First-principles data

## HfTiW2N4O4 [Cm]
PW91 results
computed energy band gap: 0.99 eV

## 3R-moly disulfide [R3m], +1.5% biaxial strain in the (0001) plane
PBE0@PBE results
computed energy band gap: 1.77 eV

## ordered Zn0.5Cd0.5Bi2O6 [Pm]
RPBE results
remark: doubtful: the gap is so narrow that the bands may be crossed or inverted
computed energy band gap: 0.04 eV

## ordered Hf0.5Zr0.5Se1.5Te0.5 [P3m1], -0.5% biaxial strain in the (0001) plane
optB88-vdW results
computed energy band gap: 0.00 eV

## ScVBr6 [P-31m], on the lattice of ScVCl6
HSE results
computed energy band gap: 0.00 eV

## silver cobaltite (AgCoO2) [R-3m], +1.5% uniaxial strain along [0001]
HSE results
remark: doubtful: the step to a band edge, which was taken from another method's bands, may not hold here
computed energy band gap: 2.66 eV

## 6H-SiC [P63mc], +4.5% biaxial strain in the (0001) plane
HSE06@PBE results
computed energy band gap: 2.63 eV
expt.: unstrained SiC (6H, P63mc): band gap 3.03 eV

## spinel cadmium dichromium tetraoxide, spins ferromagnetic
HSE results
computed energy band gap: 3.81 eV

## H2NiO2 [P-3m1], started as P-3m1
SCAN results
computed energy band gap: 2.76 eV
expt.: band gap 3.5 eV (powder, UV-Vis diffuse reflectance edge)

## BaPbZr2O6 [Pmm2]
GW (G0W0@PBEsol) results
computed energy band gap: 4.34 eV

## In2PAs [P-4m2]
GW (G0W0@PBE) results
computed energy band gap: 0.60 eV

## ordered Mg0.5Hg0.25Zn0.25O [P4mm], P4mm order with 29% unlike pairs
DFT-LDA results
computed energy band gap: 0.00 eV